Calculated properties

According to r2SCAN meta-GGA, perovskite RhCaO₃ has a cell volume per atom of 11.3 A^3/atom.
At the r2SCAN meta-GGA level, monoclinic CuBa₂O₂I (#11) shows a cell volume per atom of 28.6 A^3/atom. Measurements on CuBa2O2I (P21/m) find a volume of 28.10 Å³/atom (diffraction).